First-principles data

| crystal | space group | system | theory | computed VBM–CBM gap [eV] | experiment |
|---|---|---|---|---|---|
| AuCuSn$_2$ | P312 | - | r2SCAN meta-GGA | 0.00 | - |
| ordered RuP$_{0.5}$As$_{0.5}$ | Pmn2$_1$ | (1 0 0) slab, 9.6 Å film | DFT (PBE) | 0.00 | - |
| NiAs-type CrSb | - | (10$\bar{1}$0) slab, 6.8 Å film | r2SCAN+rVV10 | 0.00 | bulk CrSb (P63/mmc): band gap 0 eV (metallic, no gap) |
| PbSnSSe | R3m | (11-20) surface, 4.3 Å film | HSE06@PBE | 1.95 | - |
| InAl$_2$P$_2$As | P3m1 | (11$\bar{2}$0) slab, 4.0 Å film | DFT (PBEsol) | 1.93 | - |
| TaAsP | C2/m | (1 0 0) slab, 12.0 Å film | r2SCAN meta-GGA | 0.00 | - |
| MoNi$_3$ | Pmmn | - | DFT (PBEsol) | 0.00 | - |
| FeB-type HfSi | Pnma | (100) surface, 17.1 Å film | DFT (PBEsol) | 0.00 | - |
| alpha-quartz SiO$_2$ | - | - | WC | 5.76 | band gap 9.0 eV (quartz, approximate) |
| GeSiO4 | P21 | (001) surface, 14.1 Å film | HSE06@PBE | 4.89 | - |
| wurtzite CdTe | P6$_3$mc | (10$\bar{1}$0) slab, 16.2 Å film | DFT (PBEsol) | 1.02 | CdTe (P63mc): band gap 1.47 eV (film, UV-Vis absorption) |
| SnO | Pmn2$_1$ | - | HSE06@PBE | 2.08 | SnO (P4/nmm): band gap 0.7 eV |
| Cd2ZnSTe2 | Cm | (010) surface, 6.6 Å film | PBE0@PBE | 3.13 | - |
| Sb4Te5Se | - | sheet | DFT (PBEsol) | 0.77 | - |
| ZrSnS$_4$ | P2/m | - | r2SCAN+rVV10 | 0.25 | - |
| tetragonal Mn2As | P4/nmm | (001) surface, 12.6 Å film | DFT (PBE) | 0.00 | - |
| BeCl$_2$ | P$\bar{3}$m1 | two-dimensional crystal, 1 layer | rSCAN | 6.48 | - |
| B2 NiAl | Pm$\bar{3}$m | (1 1 0) slab, 4.1 Å film | DFT (PBEsol) | 0.00 | bulk NiAl (CsCl structure, Pm-3m): band gap 0 eV (metallic, no gap) |
| FeCo2Pt | C2/m | (010) surface, 7.7 Å film | DFT-LDA | 0.00 | - |
| Nb$_3$S$_3$TeSe$_2$ | - | two-dimensional crystal | r2SCAN meta-GGA | 0.00 | - |
| K$_4$ZnAs$_2$ | R$\bar{3}$m | - | r2SCAN meta-GGA | 1.20 | - |
| Sc$_2$Te$_3$ | - | two-dimensional crystal | DFT (PBE) | 0.60 | - |
| Ga$_3$AlP$_3$Sb | Cm | - | B3LYP | 0.86 | - |
| Rb2LiInCl6 | R-3m | - | PBEsol+D3(BJ) | 3.29 | - |
| Zn$_2$GeSiN$_4$ | Pc | - | HSE06@PBE | 3.87 | - |
| Li$_2$TaNbO$_6$ | Amm2 | (0 1 0) slab, 10.0 Å film | DFT (PBE) | 2.99 | - |
| Sc$_2$InAlN$_4$ | R$\bar{3}$m | (11$\bar{2}$0) slab, 6.3 Å film | DFT (PBEsol) | 0.71 | - |
| ScAlO$_3$ | R3c | (11$\bar{2}$0) slab, 5.1 Å film | DFT (PBE) | 3.83 | - |
| Ag2PdH2 | I4/mmm | - | HSE06 hybrid DFT | 0.00 | - |
| SbAs | - | (11-20) film, about 10 Å thick, with Bi for the outermost Sb | DFT (PBE) | 0.00 | - |
| fluorite-type Al$_2$Cu | - | (1 1 0) slab, 4.0 Å film | rev-vdW-DF2 | 0.00 | bulk Al2Cu (Al2Cu type, I4/mcm): band gap 0 eV (a metal, no gap) |
| Ga$_2$AlAsSb$_2$ | P3m1 | (11$\bar{2}$0) slab, 6.4 Å film | SCAN | 0.29 | - |